DFT results

Within WC, a (11-20)-oriented ordered Mg0.5Zn0.5O surface (R3m) (6.5 Å slab) is found to have an ionization energy of 5.68 eV.
Within DFT (PBE), the (100) surface of La2Ni2Ga3Al (Cmmm) (6.4 Å film) is found to have a surface energy per unit area of 1.19 J m⁻².
Within DFT (PBEsol), a neutral Si vacancy (site 2 of 4) in TaSi4C5 (P3m1) (40-atom cell, from the pure elements) is found to have a formation energy of 5.45 eV.
a (1 1 0)-oriented ordered PbSe0.5Te0.5 surface (Pmc21) (15.9 Å slab) was studied in MACE-MPA-0 (machine-learned potential), where its surface energy per unit area equals 0.12 J m⁻².
ordered Sb2Se1.5S1.5 (C2/m) was studied in PET-MAD-S 1.6+D3(BJ) (machine-learned potential), where its heat of formation equals -0.29 eV per atom.
Within revPBE, the (010) surface of monoclinic HfO2 (P21/c) (5.2 Å film) is found to have a calculated VBM–CBM gap of 1.88 eV. Experimentally, bulk HfO2 (monoclinic, P21/c) has a band gap of 5.7 eV.
Within SCAN, the (10-10) surface of Fe2P-type Pt2Ge (P-62m) (5.9 Å film) (remark: doubtful: it includes the strain energy of another functional's geometry) is found to have a surface energy per unit area of 1.61 J m⁻².
Within DFT (PBEsol), the (100) surface of LaBC (I4mm) (9.9 Å film) is found to have a surface energy per unit area of 0.76 J m⁻².
The (110) surface of CdO (F-43m) (14.6 Å film) was studied in PBE+D3(BJ) (remark: doubtful: it includes the strain energy of another functional's geometry), where its surface energy per unit area equals 0.92 J m⁻². In experiments on CdO (Fm-3m), the mean surface energy is 0.5 J/m² (rough surface enthalpy from heat of dissolution of powder, heat of solution calorimetry).
a (0 0 1)-oriented face-centered cubic Au surface (8.3 Å slab) was studied in DFT (PBEsol), where its density of states within about 0.2 eV of the Fermi energy equals 0.282 states/eV per atom.
A (10-10) slab of gallium selenide (GaSe) (P63/mmc) (13.1 Å slab) was studied in DFT (PBE), where its WF equals 4.81 eV. In the lab, GaSe (P-6m2) shows a work function of 5.2 eV (ultraviolet photoemission in ultrahigh vacuum).
zinc blende MgSe (F-43m) was studied in GLLB-SC, where its calculated minimum vertical band gap equals 5.026 eV. When MgSe (F-43m) is measured, the band gap is 4.05 eV (zinc blende, 300 K).
The (110) surface of FeNiZnSn (P4mm) (8.6 Å film) was studied in DFT (PBE), where its density of states within about 0.2 eV of the Fermi energy equals 0.559 states/eV per atom, its spin polarization around the Fermi energy equals -23.50 % and its largest atomic spin magnetic moment equals 2.677 μ_B.
Within DFT (PBE), the (100) surface of HfTiSi2 (Pmn21) (5.5 Å film) is found to have a density of states within about 0.2 eV of the Fermi energy of 0.524 states/eV per atom.
Within DFT (PBE), 4H-Ge is found to have a cell volume per atom of 23.9 Å³ per atom. Experimentally, Ge (Fd-3m) has a volume of 22.63 Å³/atom (diffraction).
a (11-20)-oriented GaAlNP surface (P3m1) (8.7 Å slab) was studied in PET-MAD-S 1.6 (machine-learned potential), where its surface energy per unit area equals 0.42 J m⁻².
Within vdW-DF-C09, a neutral Al-on-C antisite (Al_{C}) in antiperovskite Sc3AlC (Pm-3m) (40 atoms per supercell) is found to have a density of states within about 0.4 eV of the Fermi energy of 0.507 states/eV per atom.
A neutral Cu vacancy (site 1 of 2) in NaLiCu2O4 (P-1) (24-atom cell) was studied in DFT (PBE), where its mean outward relaxation of the nearest neighbours around the defect equals 0.087 angstrom and its maximum host-atom displacement Δr_max equals 1.096 angstrom.
Within DFT (PBE), rock-salt HfN (Fm-3m) is found to have a density of states within about 0.4 eV of the Fermi energy of 0.292 states/eV per atom, a Hill-averaged shear modulus GH of 155.4 GPa, a Hill-averaged Young's modulus of 391.2 GPa, an elastic tensor component C11 of 596.8 GPa, an elastic tensor component C12 of 107.2 GPa and an elastic tensor component C44 of 113.7 GPa. As measured, it has a shear modulus of 202 GPa (cubic), a Young's modulus of 498 GPa (rock salt, orientation average from single-crystal elastic constants), a C11 of 679 GPa (rock salt), a C12 of 119 GPa (rock salt) and a C44 of 150 GPa (rock salt).
Within DFT (PBE), a (1 1 0)-oriented rock salt SnTe surface (Fm-3m) (9.0 Å slab) is found to have an ionization energy of 4.52 eV.
Within GFN1-xTB (tight binding), SnGe4CSi14 (P1) is found to have a calculated VBM–CBM gap of 0.38 eV.
Within r2SCAN meta-GGA, Cs3SrPb2Cl9 (P-3m1) is found to have a cell volume per atom of 36.6 Å³ per atom.
Within DFT (PBE), the (001) surface of cerussite (PbCO3) (Pnma) (8.6 Å film) is found to have a surface energy per unit area of 0.24 J m⁻².
Within DFT-LDA, a neutral Ta-on-Ti antisite (Ta_{Ti}) in TiTaCo6 intermetallic (P4/mmm) (32 atoms per supercell) is found to have a density of states within about 0.4 eV of the Fermi energy of 1.129 states/eV per atom.
a (0001)-oriented rhombohedral Sb surface (7.4 Å slab) was studied in PET-MAD-S 1.6 (machine-learned potential), where its surface energy per unit area equals 0.18 J m⁻².
A sheet of MgCdCl4 (C2/m) (3 layers) was studied in DFT-LDA, where its E_vac − E_CBM equals 4.45 eV.
NiAl4 intermetallic (I4/m) was studied in DFT (PBE), where its density of states within about 0.2 eV of the Fermi energy equals 0.406 states/eV per atom.
A sheet of InGaSSe (R3m) (2L) was studied in PBE+D3(BJ) (remark: doubtful), where its E_vac − E_CBM equals 4.93 eV.
Within HSEsol, O substituting for F in cubic perovskite CsCdF3 (Pm-3m) (4.17% O) is found to have a calculated energy gap between occupied and unoccupied states of 2.877 eV, a net μ_spin per cell of 1 μ_B and a largest atomic spin magnetic moment of 0.757 μ_B.
R-Nb2O5 (C2/m) was studied in HSE06@PBE, where its calculated VBM–CBM gap equals 4.16 eV. Experiment gives Nb2O5 (phase not stated) a band gap of 3.4 eV (approximate).
a (1 1 0)-oriented B2 ScRu surface (Pm-3m) (4.5 Å slab) was studied in PW91, where its density of states within about 0.2 eV of the Fermi energy equals 1.769 states/eV per atom.
A neutral Au interstitial (Au_{i}) in rubidium lanthanum gold oxide (RbLaAu4O8) (I-4) (28-atom host supercell, chemical potentials taken from the elemental phases) was studied in PBE+D3 (remark: doubtful: it includes the strain energy of another functional's geometry), where its formation energy equals 4.47 eV.